Simulation summary

Within HSE06@PBE, Si2 Sn1 (010) (space group Imm2, no. 44) (hydrogen-terminated film, 12.4 Å thick) is found to have a calculated minimum vertical band gap of 1.176 eV.

Au1 Ge8 Pt1 (space group C222, no. 21) was studied in DFT (PBEsol), where its volume per atom equals 18.1 Å3/atom.

tetragonal HfO2 (100) (7.1 Å thick film) was studied in DFT-LDA, where its electron affinity (EA) equals 2.41 eV. In experiments on HfO2 (phase not stated), the electron affinity is 2.5 eV.

Cu1 Mn4 (10-11) (space group R-3m, no. 166) (4.2 Å thick film) was studied in DFT (PBEsol) (remark: doubtful), where its electron work function equals 4.66 eV.

The (11-20) surface of WMo2N3 (space group P-6m2) (7.1 Å film) was studied in DFT (PBEsol), where its calculated electronic band gap equals 0.00 eV.

Within r2SCAN meta-GGA, monoclinic BiSbO4 (space group C2/c, no. 15) (remark: doubtful: it includes the strain energy of another functional's geometry) is found to have a formation enthalpy of -1.58 eV per atom.

Within DFT (PBE), cubic ZrN (001) (13.8 Å thick film) is found to have an electron work function of 2.26 eV. Experiment gives ZrN (Fm-3m) a work function of 3.9 eV.

Mo1 O6 W1 (space group P4mm, no. 99) was studied in rSCAN (remark: doubtful), where its hole eff. mass (directional harmonic avg.) equals 1.647 m_0.

Within DFT (PBEsol), As1 P1 Ru2 (space group Pmn21, no. 31) is found to have a calculated electronic band gap of 0.00 eV.

An atomically thin sheet of In1 Te1 (space group P63/mmc, no. 194) (1L) was studied in HSE06@PBE, where its calculated electronic band gap equals 2.21 eV. As measured, In1 Te1 (P63/mmc) has a band gap of 1.8 eV (film, 2 layers, scanning tunnelling spectroscopy).

Within DFT (PBE), an atomically thin sheet of Br1 Cl1 Cu2 Te4 is found to have an ionization potential (IP) of 5.12 eV.

TiCu (space group Pnma) was studied in PET-OMAD-S (machine-learned potential), where its lowest ω_opt(Γ) (< 0 if imaginary) equals 35.40 1/cm.

An atomically thin sheet of Mo2 S5 Se3 W2 (space group Cm, no. 8) (1L) was studied in PBE+D3(BJ), where its calculated electronic band gap equals 1.71 eV.

Within DFT (PBE), Ba2 O6 Sn1 Ti1 (space group P4/mmm, no. 123) (remark: doubtful: it includes the strain energy of another functional's geometry) is found to have a formation enthalpy of -2.61 eV per atom.

Within optB88-vdW, a neutral F interstitial in CaF2 (space group Fm-3m) (24-atom cell, Ca-rich) is found to have a formation energy of 7.12 eV.

The (001) surface of rock-salt HfC (space group Fm-3m) (13.8 Å film) was studied in WC, where its density of states N(E) averaged over approximately EF ± 0.2 eV equals 0.126 states/eV per atom.

Within DFT-LDA, CuAu-ordered GaAlAs2 is found to have an a of 3.977 Å and a lattice parameter c of 5.605 Å.

Within DFT-LDA, a neutral vacant Se site (site 3 of 4) in Cd4 Se4 Te1 Zn1 (space group Cm, no. 8) (30 atoms per supercell, pure elements as reference) (remark: doubtful: it includes the strain energy of another functional's geometry) is found to have a formation energy of 3.38 eV.

Within PET-OMat-S+D3(BJ) (machine-learned potential), an atomically thin sheet of Sb2 Te3 (space group R-3m, no. 166) (1L) is found to have a formation enthalpy of -0.05 eV per atom.

A neutral vacant N site (site 2 of 4) in α-Ge3N4 (periodic cell with 28 atoms) was studied in DFT (PBE) (remark: doubtful), where its calculated maximum gap around the Fermi energy equals 0.834 eV.

Within DFT (PBEsol), Ta2O5 (space group Cmmm) (remark: doubtful: it includes the strain energy of another functional's geometry) is found to have a formation enthalpy of -2.89 eV per atom. Experiment gives Ta2O5 (β) a formation enthalpy of -489 kcal/mol (powder, 298.15 K, combustion bomb calorimetry).

tetragonal ZrO2 (101) (5.9 Å thick film) was studied in HSE06 hybrid DFT, where its ionization potential (IP) equals 7.59 eV.

Al1 Ga2 O6 Sc1 (space group R3, no. 146) was studied in DFT (PBE) (remark: doubtful: it includes the strain energy of another functional's geometry), where its formation energy referenced to the R3c phases of AlGaO3 and ScGaO3 equals 11.31 meV atom⁻¹.

Within PBE+D3(BJ), a Se dopant on an As site (site 1 of 2) in Al3 As1 P2 (space group P1, no. 1) (1 in every 4 substituted) (remark: doubtful) is found to have a net spin magnetic moment per cell of 0.281 μ_B and a largest atomic spin magnetic moment of 0.008 μ_B.

A sheet of Sn6TeSSe10 was studied in r2SCAN meta-GGA, where its calculated electronic band gap equals 0.92 eV.

Within DFT (PBE), Al substituting for Si (site 1 of 2) in 4H-SiC (space group P63mc) (1 in 16) is found to have a substitution energy E_sub of 1.60 eV.

Ru2 Si2 Y1 (space group I4/mmm, no. 139) was studied in DFT (PBEsol), where its a equals 4.136 Å, its lattice parameter c equals 9.506 Å, its density ρ equals 7.090 g/cc, its average nearest-neighbour interatomic distance equals 2.514 Å and its shortest interatomic distance d_min equals 2.355 Å. Measurements on it find a = 4.158, c = 9.546 Å (ThCr2Si2-type body-centered tetragonal, quoted experimental structure).

Neutral O in an interstitial position in Al2 Cu1 (space group P-3m1, no. 164) (27-site supercell, μ_Al at the Al-rich limit) was studied in DFT (PBEsol) (remark: doubtful), where its formation energy equals -3.25 eV.

Within DFT (PBEsol), Mo1 O4 Si1 (space group Cmmm, no. 65) is found to have a formation enthalpy of -2.35 eV per atom.

Within r2SCAN+rVV10, Au1 Pt1 (11-20) (space group P-6m2, no. 187) (9.7 Å thick film) is found to have an electron work function of 5.24 eV.

Within DFT (PBE), Y2ScInAl8N12 (space group Cm) (remark: doubtful: it includes the strain energy of another functional's geometry) is found to have a formation enthalpy of -1.35 eV per atom.

Within DFT (PBE), an atomically thin sheet of Br1 Ge2 P1 (space group Pmn21, no. 31) (1L) is found to have an electron affinity (EA) of 4.14 eV.